DFT results

| Crystal | Space group | System | experiment | Functional | Remark | Cell volume per atom [A^3/atom] |
|---|---|---|---|---|---|---|
| TiTaAl | P63/mmc | - | - | mBEEF | - | 16.2 |
| trigonal SrMg2P2O8 | P-3 | - | - | AM05 | - | 14.5 |
| C6H14N4O4S2 | P-1 | at 0.5 GPa | C6H14N4O4S2 (P-1) at ambient pressure: volume 10.85 Å³/atom (300 K, diffraction) | HSE06+D3 | - | 9.8 |
| rhombohedral NiAuSn6 | R-3 | - | - | HSE06 | - | 23.9 |
| tetragonal Cu3CS4 | I-42m | - | - | PBEsol | - | 15.0 |
| trigonal CrGaF6 | P3 | - | - | PBEsol | - | 11.7 |
| Ti6CSe2 | C2/m | -1.2% biaxial strain in the (001) plane | - | PBEsol | - | 14.2 |
| tetragonal Zr2TaSb | P4/mmm | - | - | PBEsol | - | 20.4 |
| Ca4H6BrCl | C2/m | - | - | r2SCAN | - | 14.6 |
| trigonal Cd3Zn5S6Te2 | P3m1 | -1.6% (0001) biaxial strain | - | SevenNet-0+D3(BJ) (machine-learned potential) | - | 23.2 |
| monoclinic InNbO4 | P2/c | uniaxially strained by +1.6% along [100] | unstrained InNbO4 (P2/c): volume 11.96 Å³/atom (diffraction) | PBEsol | - | 12.1 |
| tetragonal Mg3CdSn2O6 | P4mm | - | - | r²SCAN+rVV10 | - | 16.0 |
| hexagonal Ti4HfSiN2 | P-6m2 | - | - | SevenNet-0 (machine-learned potential) | - | 14.1 |
| monoclinic ordered PdTe0.5Se1.5 | Pc | +0.75% (010) biaxial strain | - | rev-vdW-DF2 | - | 21.4 |
| FePd4Ni4 | I4/mmm | -1.5% biaxial strain in the (110) plane | - | PBEsol | - | 12.4 |
| tetragonal Cs2AuH5 | I4mm | -3% (001) biaxial strain | - | PBEsol | - | 21.5 |
| LuYTl6 | P4/mmm | - | - | r2SCAN | - | 26.2 |
| monoclinic Pb4Cd2Te5Se | C2/m | -3% (001) biaxial strain | - | PBE0 | - | 30.7 |
| tetragonal RuIn3 | P4_2/mnm | +1% (110) biaxial strain | - | PET-OMat-S+D3(BJ) (machine-learned potential) | - | 22.6 |
| tetragonal ordered Hf0.8Zr0.2Ir | P4/mmm | - | - | PET-OMat-S (machine-learned potential) | - | 17.6 |
| monoclinic K2N2Cl | C2/m | uniaxially strained by +2.25% along [100] | - | LDA | - | 21.1 |
| MnCo3 | P63/mmc | - | - | r2SCAN | doubtful | 11.6 |
| monoclinic Co3Au3Sn2 | Pm | uniaxially strained by -1% along [010] | - | PBEsol | - | 15.6 |
| monoclinic Mg2Pt4AlGa3 | C2 | - | - | PET-OMAD-S (machine-learned potential) | - | 16.6 |